Simulation summary

At the r2SCAN meta-GGA level, the (11-20) facet of rhombohedral ordered AlP0.5As0.5 (space group R3m, #160) (7.9 Å thick film) shows an IP of 5.85 eV. At the GGA-PBE level, the (10-10) facet of trigonal Ti3CN2 (space group P-3m1, #164) (10.4 Å thick film) shows an E_vac − E_F of 3.81 eV. At the optB88-vdW level, the (100) facet of orthorhombic ordered Hf0.5Zr0.5Ge (space group Pmmn, #59) (6.0 Å thick film) (remark: doubtful: it includes the strain energy of another functional's geometry) shows a surface formation energy of 1.71 J m⁻². At the MACE-MPA-0 (machine-learned potential) level, a Ti dopant on a Zr site in rock-salt ZrN (substitution level 1/16) shows a substitutional energy of 0.33 eV. At the r2SCAN+rVV10 level, the (010) surface of MnRuP2 (space group Pmc21) (18.3 Å film) (remark: doubtful: it includes the strain energy of another functional's geometry) shows a surface formation energy of 2.69 J m⁻². At the PET-OMAD-S (machine-learned potential) level, the (001) facet of orthorhombic ordered Al0.5Ga0.5P (space group Pmmn, #59) (14.4 Å thick film) shows a surface formation energy of 0.75 J m⁻². At the DFT-LDA level, CuPt-type In0.5Ga0.5P (remark: doubtful: it includes the strain energy of another functional's geometry) shows a formation enthalpy of -0.26 eV per atom. According to r2SCAN meta-GGA, the (101) surface of phi-AgIn2 (space group I4/mcm) (13.4 Å film) has a surface formation energy of 0.53 J m⁻². At the vdW-DF-C09 level, a Hf dopant on a Ta site (8-fold site) in tetragonal Ta2Se (space group P4/nmm, #129) (substitution level 1/16) (remark: doubtful: it includes the strain energy of another functional's geometry) shows a substitutional energy of -1.18 eV. According to DFT-LDA, a neutral Sn-site vacancy in rhombohedral Si2CSn (space group R3m, #160) (simulation box of 28 atoms) (remark: doubtful: the moment doesn't fit the electron count, so bands are partly filled on this k-mesh) has a total spin moment m_s of the cell of 0.566 μB and a largest local magnetic moment (spin contribution) of 0.053 μB. According to GGA-PBEsol, an Al dopant on a Ni site in tetragonal ZrNi4As2 (space group P42/mnm, #136) (12.5% Al doping) has a cell parameter a of 7.069 Å, a unit cell dimension c of 3.729 Å, a ⟨d⟩ from the doped site to its 9 NNs of 2.498 Å and a volume change per atom of 2.703 %. According to MACE-MPA-0 (machine-learned potential), ZrTiVN3 (space group P3m1) (remark: without LO-TO splitting) has a highest optical phonon frequency at Γ of 503 1/cm. At the GGA-PBEsol level, Al (space group Fm-3m) shows an electronic density of states near the Fermi level (within about 0.4 eV) of 0.409 states/eV per atom, a G_H of 29.47 GPa, an E_VRH of 78.92 GPa, a C11 of 112.5 GPa, a C12 of 66.12 GPa and a C44 of 34.59 GPa. In the lab, it shows a shear modulus of 26 GPa (typical value), a Young's modulus of 68.9 GPa (wire), a C11 of 106.75 GPa (single crystal, 298 K), a C12 of 61 GPa (face-centred cubic, literature experiment) and a C44 of 28 GPa (fcc). According to DFT-LDA, orthorhombic MgAg2 (space group Immm, #71) has a cell parameter a of 3.074 Å, a b lattice parameter of 3.658 Å and a unit cell dimension c of 8.842 Å. According to GGA-PBEsol, the (11-20) facet of trigonal GeSi4C (space group P3m1, #156) (7.3 Å thick film) has a mean nearest-neighbor separation of 2.117 Å, a vertical distance between the film's topmost and bottommost nuclei of 6.569 Å and a minimum nearest-neighbour distance of 1.805 Å. According to MACE-MPA-0 (machine-learned potential), the (100) facet of orthorhombic Al2BN3 (space group Cmc21, #36) (4.5 Å thick film) has a surface formation energy of 2.42 J m⁻².